HoCoO3 (Pnma) / PBE0 / E_f -2.55 eV atom⁻¹
rhombohedral elemental bismuth / vdW-DF2 / P-wave velocity 2.03 km/s / shear wave velocity 1.08 km/s / Θ_D 96.6 K; vs expt.: longitudinal speed of sound 2.18 km/s (bulk (plate) velocity), transverse speed of sound 1.1 km/s (293 K, isotropic solid), Debye temperature 120 K (moderate-temperature value)
willemite-type zinc orthogermanate / GGA-PBEsol / E_f -1.61 eV atom⁻¹
hcp elemental cadmium / rev-vdW-DF2, Reuss's bound, as under hydrostatic pressure / bulk modulus B 44 GPa; vs expt.: bulk modulus 46 GPa (hcp, isothermal)
mullite-type Bi2Ga4O9 / HSE / E_f -1.70 eV atom⁻¹
lanthanum oxide bromide (P4/nmm, No. 129), at the r2SCAN geometry / mBJ / calculated E_gap 4.19 eV; vs expt.: band gap 5.35 eV (powder, diffuse reflectance)
Swarts reagent (Ama2, No. 40) / AM05 / unit-cell parameter a 6.985 Å / unit-cell parameter b 7.950 Å / unit-cell parameter c 5.239 Å; vs expt.: a = 7.26, b = 7.46, c = 4.95 Å (diffraction, on the paper's own axes)
MnP-type rhodium monogermanide / BLYP / V/N 16.7 Å3/atom; vs expt.: volume 15.01 Å³/atom (diffraction)
K4Nb2S11 (Pca21, No. 29) / RPBE / unit-cell parameter a 13.976 Å / unit-cell parameter b 7.824 Å / unit-cell parameter c 19.119 Å; vs expt.: a = 13.107, b = 7.471, c = 17.966 Å (293 K, diffraction, on the paper's own axes)
CsSmCdSe3 (Cmcm, No. 63) / rev-vdW-DF2 / unit-cell parameter a 4.312 Å / unit-cell parameter b 15.819 Å / unit-cell parameter c 11.212 Å; vs expt.: a = 4.3, b = 15.779, c = 11.201 Å (153 K, diffraction, on the paper's own axes)
orthorhombic GeS (Pnma) / GGA-PBE / static dielectric constant 19.1; vs expt.: static permittivity 25.1 (along c)
L12 TmPt3 / rVV10 / unit-cell parameter a 4.135 Å; vs expt.: a = 4.042 Å (ordered Cu3Au type)
rhombohedral caesium germanium bromide (R3m, No. 160) / r²SCAN+rVV10 / V/N 34.8 Å3/atom
rock-salt strontium monoxide, at the r2SCAN geometry / r²SCAN with independent particles and G0W0's gap, at 589 nm / optical refractive index 1.80 / birefringence δ 0.000; vs expt.: refractive index 1.856 (rock-salt, at 656 nm)
Li2Pt3B (P4332, No. 212) / revPBE / V/N 13.5 Å3/atom; vs expt.: volume 12.84 Å³/atom (diffraction)
Heusler Mn2VGa (Fm-3m, No. 225) / HSE / net magnetic moment μ 1.27 μB/atom; vs expt.: saturation moment per atom 0.415 μB (L2_1)